First-principles data

We ran LDA on ordered Si0.5Ge0.5 (space group P3m1) (+1.5% shear deformation between [1-100] and [0001]) and found that its elastic strain energy is 0.709 meV/atom and its shearing stress is 0.725 GPa.
When ZnTe ((001)-plane biaxial strain: +1.2%) is calculated with revPBE+D3(BJ), the elastic strain energy is 1.297 meV/atom and the mean in-plane normal stress in the tension-positive convention is 0.712 GPa.
When ordered Ge0.25Si0.75O2 (space group C2) ((001)-plane biaxial strain: +1%) is calculated with PBE, the unit-cell edge length a is 7.278 Å, the b-axis length is 7.275 Å, the c is 7.112 Å, the ρ_calc is 2.513 g/cc, the nearest-neighbor distance averaged over all atoms is 1.639 Å and the shortest Ge–neighbor distance in the first coordination shell is 1.753 Å.
We ran r²SCAN on YScGa2O6 (space group P-3m1) ((10-10)-plane biaxial strain: +3%) and found that its atomic volume is 12 Å3/atom.
We ran RPBE on SrAl4 (space group I4/mmm) (remark: without LO-TO splitting) and found that its highest phonon wavenumber at q = 0 (without LO–TO splitting) is 357 cm-1.
When TaZrTi2Si4 (space group Pmmm) is calculated with PBEsol, the average DOS within approximately ±0.2 eV of the Fermi level is 0.570 states/eV per atom.
When PbCaTi2O6 (space group I-42m) is calculated with MACE-MPA-0 (machine-learned potential), the formation enthalpy is -2.9 eV atom⁻¹.
When unstrained Cs2AgInCl6 (Fm-3m) is measured, the highest zone-centre phonon is 298 cm⁻¹ (powder, Raman spectroscopy). When Cs2AgInCl6 double perovskite (-1% axial strain in the [111] direction) is calculated with PBEsol (remark: without LO-TO splitting), the highest phonon wavenumber at q = 0 (without LO–TO splitting) is 278 cm-1.
We ran LDA on ScBN2 (space group P-6m2) and found that its formation enthalpy is -0.4 eV atom⁻¹.
We ran PET-MAD-S 1.6 (machine-learned potential) on VW3CN3 (space group P3m1) and found that its formation enthalpy is -0.4 eV atom⁻¹.
When Na6Cl5Br (space group Cmmm) (-1.5% biaxial strain in the (010) plane) is calculated with rev-vdW-DF2, the conduction-band effective mass is 0.38 m_0.
We ran PBEsol on MoNbCN (space group R3m) and found that its atomic volume is 11 Å3/atom.
We ran PET-OMAD-S (machine-learned potential) on Mg4As2O9 (space group P-3c1) (-1.2% biaxial strain in the (0001) plane) and found that its elastic strain energy is 3.396 meV/atom and its mean in-plane normal stress in the tension-positive convention is -4.606 GPa.
We ran HSE06 on a sheet of GeSSe (+2.4% in-plane uniaxial strain perpendicular to the shortest lattice vector) (remark: doubtful: the result may owe much to the strain of another method's geometry) and found that its ionization potential is 6.0 eV.
In the lab, unstrained ScFeGe (hexagonal Fe2P-type, P-62m) shows an ordered moment of 0.53 μB (single crystal, for Fe, 4 K, single-crystal neutron diffraction). We ran LDA on ScFeGe (space group P-62m) (+0.5% biaxial strain in the (10-10) plane) and found that its average DOS within approximately ±0.2 eV of the Fermi level is 1.141 states/eV per atom, its spin polarisation of the electronic states near the Fermi level is -52.27 % and its maximum site-projected spin moment is 1.690 μ_B.
When 1T-TiSe2 (space group P-3m1) ((0001)-plane biaxial strain: -1.2%) is calculated with LDA, the average DOS within approximately ±0.2 eV of the Fermi level is 0.319 states/eV per atom, the average Fermi velocity is 4.631 10⁵ m/s, the elastic strain energy is 2.811 meV/atom and the mean in-plane normal stress in the tension-positive convention is -1.816 GPa.
We ran PBE+D3(BJ) on β-GaSe (space group P63/mmc) ((0001)-plane biaxial strain: +1.6%) and found that its elastic strain energy is 3.657 meV/atom.
When HfTi5N6 (space group P2/m) (-3.6% (001) biaxial strain, out-of-plane dimension fixed) is calculated with PBEsol, the nearest-neighbor distance averaged over all atoms is 2.055 Å, the shortest Hf–neighbor distance in the first coordination shell is 2.127 Å and the maximum distance from Hf to its first-shell neighbors is 2.135 Å.
When Al3B5C (space group Amm2) is calculated with optB86b-vdW, the average DOS within approximately ±0.2 eV of the Fermi level is 0.172 states/eV per atom.
When CeTe (space group Fm-3m) is calculated with MACE-MPA-0 (machine-learned potential) (remark: without LO-TO splitting), the highest phonon wavenumber at q = 0 (without LO–TO splitting) is 147 cm-1.
Experiment gives HgSe (F-43m) a shear modulus of 14.8 GPa (isotropic average of measured elastic constants), a C11 of 69 GPa (0 K, 10 MHz ultrasonic pulse-echo), a C12 of 46.4 GPa (ultrasonic), a C44 of 22 GPa (single crystal, 298 K) and a Poisson's ratio of 0.361 (isotropic average of measured elastic constants). We ran revPBE+D3(BJ) on zinc-blende HgSe (space group F-43m) and found that its modulus of rigidity (Hill average) is 10.60 GPa, its modulus of elasticity (Hill average) is 29.67 GPa, its C11 is 55.57 GPa, its C12 is 45.71 GPa, its C44 is 17.60 GPa and its Hill-averaged Poisson ratio is 0.399.
When Mo4S3Se5 (space group Pm) (+0.5% uniaxial strain along [100]) is calculated with GFN1-xTB (tight binding) (remark: doubtful: it relaxed to a cell whose proportions differ from the given one's by over 8%), the atomic volume is 19 Å3/atom.
In the lab, TiRh (phase not stated) shows a band gap of 0 eV (a metal, no gap). We ran PBEsol on TiRh (space group R-3m) and found that its calculated band gap is 0.0 eV.
When CsCl-type ZnAg is calculated with LDA, the average DOS within approximately ±0.2 eV of the Fermi level is 0.251 states/eV per atom and the average Fermi velocity is 14.03 10⁵ m/s.
When a sheet of PtSSe is calculated with PBEsol, the unit-cell edge length a is 3.616 Å, the nearest-neighbor distance averaged over all atoms is 2.428 Å and the vertical height h between the lowest and highest atoms is 2.524 Å.
Experiment gives HfSiO4 (I41/amd) a volume of 10.73 Å³/atom (diffraction). When HfSiO4 (space group Cmmm) is calculated with PBEsol, the atomic volume is 10 Å3/atom.
When ordered Zr0.25Ti0.75Si (space group Cc) is calculated with r²SCAN, the atomic volume is 16 Å3/atom.
We ran PBEsol on B2 RuSi and found that its B_0 is 278 GPa.
We ran EAM (force field) on CoNi5Al6 (space group P2/m) ((001)-plane biaxial strain: -0.8%) and found that its elastic strain energy is 1.139 meV/atom and its mean in-plane normal stress in the tension-positive convention is -2.017 GPa.
When unstrained WSi2 (I4/mmm) is measured, the volume is 13.48 Å³/atom (diffraction). We ran PET-OMAD-S (machine-learned potential) on hexagonal WSi2 (space group P6222) ((10-10)-plane biaxial strain: +1.5%) and found that its atomic volume is 14 Å3/atom.
When Hg3SnS2Te2 (space group P4/mmm) is calculated with optB86b-vdW, the average DOS within approximately ±0.2 eV of the Fermi level is 0.393 states/eV per atom.
When Pd3AgCu2Sn2 (space group Pm) (+1.6% biaxial strain in the (001) plane) is calculated with PBE, the lattice strain perpendicular to the (001) planes is -1.755 %.